Calculated properties

PBEsol predicts that germanium antimonide (Fm-3m, no. 225) (lattice parameters set to AuSb values) (remark: doubtful) has a ⟨v_F⟩ of 14.86 10⁵ m/s. PBEsol gives Zr2AgCu (P4mm) a mean atomic volume of 18.1 Å3/atom. PBEsol predicts that Re2CoSn3 (Cmmm, no. 65) has an average DOS within approximately ±0.4 eV of the Fermi level of 0.937 states/eV per atom. WC gives InGa5N6 (P31m) a calculated E_g of 1.34 eV. LDA predicts that PbZn3Se4 (R3m, no. 160) has a CBM effective mass of 0.52 mₑ. r2SCAN gives WMoRhPt (Pmmm, no. 47) a heat of formation of -0.24 eV per atom. PET-OMat-S (machine-learned potential) predicts that In2BiTe (R-3m) has a single-crystal elastic constant C44 of 17.92 GPa, a Poisson's ratio ν_H in the Hill approximation of 0.371, a longitudinal wave speed c_L in a polycrystal of 2.773 km s⁻¹, a v_t (polycrystal) of 1.256 km s⁻¹ and an elastic Debye temperature θ_D of 133.8 K. SOGGA predicts that Hg4CdSe2Te3 (Imm2, no. 44) ((010) biaxial strain, ε = +1%) has a strain energy of 1.311 meV/atom and an average in-plane stress (tensile positive) of 0.702 GPa. PBEsol0 predicts that Cs2KIrO6 (Fm-3m, no. 225) has a calculated E_g of 2.20 eV. DD-r²SCANH predicts that scheelite-type BaMoO4 (I41/a) (+2.4% uniaxial strain along [100]) has a calculated E_g of 7.00 eV. Measurements on unstrained BaMoO4 (I41/a) find a band gap of 4.43 eV (Urbach fit of absorption edge). r²SCAN+SOC predicts that In3Al2As3Sb2 (R3m) (+3% biaxial strain in the (10-10) plane) has a mean atomic volume of 29.9 Å3/atom. PBEsol gives LaYZn2In2 (P-3m1) a heat of formation of -0.49 eV per atom. LDA predicts that InGaNAs (R3m, no. 160) ((0001) biaxial strain, ε = -2%) has a mean atomic volume of 18.1 Å3/atom. PBEsol gives TiRh7 (Fm-3m, no. 225) ((001) biaxial strain, ε = +1%) an average DOS within approximately ±0.2 eV of the Fermi level of 0.875 states/eV per atom, a strain energy of 3.718 meV/atom and an average in-plane stress (tensile positive) of 4.293 GPa. MACE-MPA-0 (machine-learned potential) predicts that BaSr2SnC (P4/mmm, no. 123) (remark: doubtful: it relaxed to a cell whose proportions differ from the given one's by over 8%) has a B_0 of 25 GPa. MS2 predicts that ZrTiZn (I4mm) (remark: doubtful: it includes the strain energy of another functional's geometry) has a heat of formation of -0.17 eV per atom.